First-principles data

1. La2Rh4GaSn3 (C222), Pb substituting for Sn (4-fold site), 1 in 9: r²SCAN+SOC (remark: doubtful: it includes the strain energy of another functional's geometry) ΔE_sub 0.82 eV
2. Mn2Pd6Ag (C2/m), (100) surface, 4.1 Å film: PBEsol+DMFT (remark: not the ground state) long-time d-shell moment in the paramagnet (maximum over sites) 4.271 μB, largest instantaneous d-electron local moment 4.326 μB
3. SbSeCl, nitrogen atom occupying a selenium lattice site (NSe) in a sheet, 1 out of 10: mBEEF work function Φ 6.43 eV
4. niobium ditelluride (P-6m2, #187), 2D sheet, 1 layer thick: PBEsol+DMFT long-time d-shell moment in the paramagnet (maximum over sites) 0.350 μB, largest instantaneous d-electron local moment 1.761 μB, mass enhancement factor 1.249
5. Rh2P2SeS (P2_1, #4): r2SCAN (remark: doubtful) hole effective mass mh* harmonically averaged over directions 0.410 m_0
6. Bi2FeZr3Hf3 (P31m, #157): optB88-vdW N(E) within ~0.4 eV of EF 0.947 states/eV per atom
7. ordered ZrS1.5Se0.5 (Pmn2_1, #31), 2D sheet, 2L: HSEsol (remark: doubtful) conduction band minimum below the vacuum level 5.25 eV
8. ordered In0.8Ga0.2N (Imm2, #44): r²SCAN+SOC (remark: doubtful: the gap is so narrow that the bands may be crossed or inverted) calculated band gap 0.12 eV; vs experimental value: In0.8Ga0.2N (alloy, P63mc): band gap = 0.98 eV (film, 10 K, photoluminescence)
9. K2NiF4-type ZrBa2O4, titanium atom occupying a barium lattice site (TiBa), 1 out of 10: vdW-DF2 (remark: doubtful: the moment doesn't fit the electron count, so bands are partly filled on this k-mesh) calculated largest spacing between adjacent energy levels near the Fermi level 3.353 eV, calculated highest occupied to lowest unoccupied eigenvalue gap 0.000 eV
10. ZnAgMgSr (11-20) surface (R3m, #160), film 7.0 angstroms in thickness: BEEF-vdW N(E) within ~0.2 eV of EF 0.548 states/eV per atom
11. TiZr2HfTe8 (P2/m, #10), 2D sheet, 2L: HSE06+D3(BJ) work function Φ 4.89 eV
12. NbCuK2Se4 (010) surface (Fddd, #70), film 13.4 angstroms in thickness: HSE06 calculated minimum vertical band gap 2.265 eV
13. AuCuNi2Te8 (C2/m, #12): MACE-MPA-0 (machine-learned potential) bulk modulus 22 GPa
14. NiCoY2B2N2 (P-4m2, #115), neutral yttrium monovacancy (VY), 32-atom host supercell: LDA N(E) within ~0.4 eV of EF 0.240 states/eV per atom
15. Pd3MgSr2Ge4 (P-4m2, #115), neutral magnesium-on-palladium antisite defect (MgPd) (5-fold site), 30-atom host supercell: HSE06 N(E) within ~0.4 eV of EF 0.383 states/eV per atom
16. ZnLiKTe2 (C2/m, #12): LDA hole effective mass mh* harmonically averaged over directions 0.365 m_0